Simulation summary

Q: What does WC give for Mg2ZnO3 (P-3m1) (+1% biaxial strain in the (11-20) plane)?
A: The hole mass (harmonic mean over directions) is 1.067 m_e.

Q: What does MACE-MPA-0 (machine-learned potential) give for MnPt3O8 (C2/m) (+1.5% biaxial strain parallel to (001))?
A: The volume is 11.3 Å³ per atom.

Task: estimate the PW91 result for GeSi2 (P3m1) (+1% uniaxial deformation along [0001]).
Answer: calculated band gap 0.56 eV

Q: What does GGA-PBE give for InLiO (C2/m) (at 2 GPa)?
A: The volume is 16.3 Å³ per atom.

Task: estimate the GGA-PBE result for baddeleyite (zirconium dioxide) (+1.5% biaxial strain parallel to (001)).
Answer: volume 12.1 Å³ per atom
In experiments on unstrained ZrO2 (P21/c), the volume is 11.72 Å³/atom (diffraction).

Q: What does GGA-PBEsol give for Fe3Co4Ni5 (P2/m) (+1.5% shear strain between [001] and [010])?
A: The calculated band gap is 0.00 eV.

Task: estimate the PET-OMat-S (machine-learned potential) result for ZrTiGe2 (Amm2) (-1.5% uniaxial strain along [100]).
Answer: volume 17.8 Å³ per atom

Task: estimate the PET-OMat-S (machine-learned potential) result for CsYCd8 (C2/m).
Answer: volume 34.0 Å³ per atom

Task: estimate the GGA-PBE result for HfZrSi2O8 (C222).
Answer: density 5.404 g/cm³, mean distance to the nearest neighbour 1.844 Å, lattice constant a 5.307 Å, lattice constant b 9.904 Å, lattice constant c 5.307 Å and mean distance from the Si site to its 6 nearest neighbours 1.850 Å

Q: What does GGA-PBEsol give for tetragonal LaC2 (I4/mmm)?
A: The volume is 16.5 Å³ per atom.
In experiments on it, the volume is 16.95 Å³/atom (diffraction).

Task: estimate the PET-OMat-S (machine-learned potential) result for CaZrPd4Bi2 (R-3m) (at a pressure of 4 GPa).
Answer: volume 19.8 Å³ per atom

Q: What does GGA-PBE give for MgZnW2O8 (P2) (at a pressure of 12 GPa)?
A: The volume is 10.6 Å³ per atom.